First-principles data

| formula | symmetry | case | measured | functional | remark | result |
|---|---|---|---|---|---|---|
| Ga4SnS7 | Pc | on the r2SCAN structure | band gap = 3.1 eV | DD-RSH-CAM with spin-orbit coupling | - | theoretical energy band gap 3.77 eV |
| Fe2Mo3O8 | P63mc | on the r2SCAN+U structure | ordered moment = 4.6 μB (for Fe, 4.2 K, neutron powder diffraction) | r2SCAN with its own U and V | - | spin moment per Fe atom 3.49 μ_B |
| vanadyl molybdate | P4/n, tetragonal | - | volume = 13.30 Å³/atom (diffraction) | BEEF-vdW | - | average volume per atom 15.4 Å³ per atom |
| chalcopyrite LiGaTe2 | I-42d | - | - | PBEsol | - | average volume per atom 29.4 Å³ per atom |
| YbAl2 | Fd-3m | - | - | r2SCAN | - | atomization energy per atom 3.56 eV/atom |
| spessartine (Al2Mn3Si3O12) | - | - | shear modulus = 93.35 GPa (garnet, single crystal, 298 K, Hill average of single-crystal constants, resonance), Poisson's ratio = 0.274 (garnet, single crystal, 298 K, Hill average of single-crystal constants, resonance), C11 = 309.5 GPa (spessartite, garnet, single crystal, 298 K, 95 mol% spessartite), C12 = 113.5 GPa (spessartite, garnet, single crystal, 298 K, 95 mol% spessartite) | r2SCAN0 | - | shear modulus (isotropic average) 102 GPa; polycrystalline elastic modulus E 259 GPa; Poisson's ratio (polycrystalline average) 0.272; second-order elastic constant C11 329 GPa; second-order elastic constant C12 120 GPa; second-order elastic constant C13 120 GPa |
| Li2O | Fm-3m | - | Young's modulus = 140 GPa (ceramic), C11 = 202 GPa (300 K, inelastic neutron scattering), C12 = 21.5 GPa (300 K, inelastic neutron scattering) | AM05 | - | shear modulus (isotropic average) 69.3 GPa; polycrystalline elastic modulus E 161 GPa; Poisson's ratio (polycrystalline average) 0.163; second-order elastic constant C11 204 GPa; second-order elastic constant C12 17.7 GPa; second-order elastic constant C13 17.7 GPa |
| Cs2Hg6S7 | P42nm | - | - | HSE06+D3 | - | E_form -0.56 eV/atom |
| Tl2SeO4 | Pnma | - | - | r2SCAN0 | it relaxed far from the starting structure | theoretical energy band gap 5.58 eV |
| cubic perovskite thallium manganese chloride | - | - | a = 5.02 Å (G0, cubic perovskite, 330 K) | r2SCAN+D3 | D3 may have made this false | unit-cell parameter a 5.012 Å |
| rutile-type manganese(II) fluoride | - | - | band gap = 9.0 eV (rutile) | HSEsol | - | theoretical direct gap Eg^dir 4.68 eV |
| diyttrium carbide electride | R-3m, rhombohedral | - | volume = 22.71 Å³/atom (diffraction) | r2SCANh | - | average volume per atom 23.2 Å³ per atom |
| α-magnesium bismuthide | P-3m1, trigonal | - | a = 4.666, c = 7.401 Å (D5_2 (La2O3 type)) | SCAN | - | unit-cell parameter a 4.659 Å; c-axis length 7.346 Å |
| sodium cobalt oxide (Na7Co2O6) | C2/c, monoclinic | - | volume = 14.47 Å³/atom (diffraction) | AM05 | - | average volume per atom 14.4 Å³ per atom |
| ruthenium dioxide | P42/mnm, tetragonal | - | volume = 10.45 Å³/atom (diffraction) | PET-OMATPES (a learned potential that was trained on r2SCAN), at its own relaxed structure and not DFT's | - | average volume per atom 10.4 Å³ per atom |
| BaNd2CuO5 | P4/mbm | - | - | PBE+D3 | - | E_form -2.64 eV/atom |